DFT results

When Mg2AlB2 in R-3m, No. 166 is calculated with r2SCAN, the atomic volume is 13.4 Å3/atom. When CsZr2Se6 in Immm, No. 71 is calculated with r2SCAN, the atomic volume is 26.8 Å3/atom. We ran r²SCAN+rVV10 on Tl2BrCl in Fm-3m, No. 225 and found that its atomic volume is 29.1 Å3/atom. When Ni6Si2B in P-62m is calculated with PBE, the atomic volume is 10.3 Å3/atom. In the lab, it shows a volume of 10.38 Å³/atom (diffraction). We ran r²SCAN+rVV10 on Rb2CuMnBr6 in Pbam and found that its atomic volume is 28.3 Å3/atom. We ran r2SCAN on VMoBe4 in F-43m, No. 216 and found that its atomic volume is 10.0 Å3/atom. When CrRuCl6 in P-31m, No. 162 is calculated with r²SCAN+U, the atomic volume is 25.6 Å3/atom. When Sr2NiReO6 in I4/m, No. 87 is calculated with r²SCAN+U+rVV10, the atomic volume is 12.1 Å3/atom. Measurements on it find a volume of 12.17 Å³/atom (diffraction). When Li7P5 in Cm, No. 8 is calculated with LAK, the atomic volume is 16.2 Å3/atom. We ran r²SCAN+U on Na2Ga2Al2O7 in P1, No. 1 (spin polarization neglected) and found that its atomic volume is 10.9 Å3/atom. When Be2Ti2ON2 in R-3m is calculated with r²SCAN+rVV10, the atomic volume is 8.1 Å3/atom. When zirconium(I) chloride in R-3m, No. 166 is calculated with PBE, the atomic volume is 25.6 Å3/atom. In experiments on ZrCl (R-3m), the volume is 22.37 Å³/atom (diffraction). When Sr4ZrRu3O12 in P21/c, No. 14 is calculated with r2SCAN, the atomic volume is 12.6 Å3/atom. We ran rev-vdW-DF2 on KAuTe in P63/mmc, No. 194 and found that its atomic volume is 31.0 Å3/atom. Measurements on it find a volume of 30.36 Å³/atom (diffraction). When ZrReTc in R3m, No. 160 is calculated with r2SCAN, the atomic volume is 17.2 Å3/atom. When aluminum orthophosphate in P-421c, No. 114 is calculated with r2SCAN, the atomic volume is 20.3 Å3/atom. In experiments on AlPO4 (P3121), the volume is 12.86 Å³/atom (diffraction). When SrAuSi in P63/mmc, No. 194 is calculated with r2SCAN, the atomic volume is 24.5 Å3/atom. We ran r2SCAN on Bi2B3O6(PO4) in C2, No. 5 and found that its atomic volume is 12.1 Å3/atom. When Rb2MnCl5 in Cmcm, No. 63 is calculated with r²SCAN+U+rVV10, the atomic volume is 28.5 Å3/atom. When Mn3W2Br12 in C2/m, No. 12 is calculated with r²SCAN+U+rVV10, the atomic volume is 29.3 Å3/atom. When dichromium pentafluoride in C2/c, No. 15 is calculated with r2SCAN, the atomic volume is 12.8 Å3/atom. When it is measured, the volume is 12.85 Å³/atom (diffraction). When LiCoPd2 in Fm-3m, No. 225 is calculated with r2SCAN, the atomic volume is 13.3 Å3/atom. We ran r²SCAN+U on MnO(SeO4) in C2/c, No. 15 and found that its atomic volume is 12.0 Å3/atom. When Rb2ZnFe2S4 in P42/nnm, No. 134 is calculated with r2SCAN, the atomic volume is 23.5 Å3/atom.